| compound | space group | system | theory | remark | result | expt. |
|---|---|---|---|---|---|---|
| Ca₄Al₆O₁₃ (calcium aluminum oxide) | I4̄3m | Ag-on-Ca substitution, substitution level 1/8 | r2SCAN | - | theoretical largest energy gap near the Fermi level 3.616 eV; theoretical HOMO-LUMO gap 0.000 eV | - |
| CaMg₂Rh intermetallic | Cmcm | neutral missing Mg atom, 32-atom simulation cell | r2SCAN | - | average outward displacement of the defect's nearest neighbors -0.023 angstrom; largest host-atom relaxation distance 0.159 angstrom | - |
| NiZnAl₄ intermetallic | I4₁/amd | (110) facet, film thickness 4.1 Å | BEEF-vdW | - | electronic DOS in a window of about ±0.2 eV centered on the Fermi energy 0.567 states/eV per atom | - |
| Ni₃AgSn₂Sb (nickel silver tin antimonide) | Cm | (010) facet, film thickness 8.2 Å | HSE06 | - | electronic DOS in a window of about ±0.2 eV centered on the Fermi energy 0.503 states/eV per atom | - |
| Fr2Se | - | (110) film, about 15 Å thick, with Rb for the outermost Fr | HSE06 | - | theoretical direct band gap 2.120 eV | - |
| TaNb₃W₂C₃ (tantalum niobium tungsten carbide) | P3m1 | neutral missing W atom (site 2 of 2), 36-atom simulation cell | r2SCAN | - | electronic DOS in a window of about ±0.4 eV centered on the Fermi energy 0.407 states/eV per atom | - |
| CrBaP₂O₇ | P1̄ | Ga-on-Cr substitution, substitution level 1/4 | HSE06 | - | theoretical largest energy gap near the Fermi level 1.856 eV; largest atomic spin magnetic moment 3.350 μ_B | - |
| Ge₂Bi₂Te₅ | R3m | Al-on-Ge substitution (site 2 of 2), substitution level 1/8 | rVV10 | doubtful: the moment doesn't fit the electron count, so bands are partly filled on this k-mesh | theoretical HOMO-LUMO gap 0.000 eV | - |
| TaNbC2 | I41/amd | (001) surface, 11.1 Å film | r2SCAN | - | work function φ 3.62 eV | - |
| BiCdS₂Cl | C2/m | - | MS-PBEl | - | average electron effective mass 0.37 m₀ | - |
| HfB₁₂ (hafnium boride) | Fm3̄m | (001) facet, film thickness 7.3 Å | r2SCAN+rVV10 | doubtful | work function φ 5.54 eV | - |
| Ca₄PtAu intermetallic | - | (001) surface slab, film thickness ~11 Å, plane indexed on the ordered lattice | HSE06 | - | electronic DOS in a window of about ±0.2 eV centered on the Fermi energy 0.534 states/eV per atom | - |
| TiTaC₂ (titanium tantalum carbide) | P4/mmm | neutral missing Ti atom, supercell size: 32 atoms, reference: pure elements | r2SCAN | - | defect formation energy 6.34 eV | - |
| USi₃ (uranium silicide) | Pm3̄m | (311) facet, film thickness 12.0 Å | N12 | - | theoretical band-gap energy 0.00 eV | bulk USi3 (Pm-3m): band gap = 0 eV (a metal, no gap) |
| La₄Ba₂As₃N₂(101) surface | I4/mmm | film thickness 9.5 Å | HSE06 | - | theoretical band-gap energy 0.00 eV | - |
| BaAu2 | I41/amd | (110) surface, 9.4 Å film | r2SCAN | doubtful | electronic DOS in a window of about ±0.2 eV centered on the Fermi energy 0.335 states/eV per atom | - |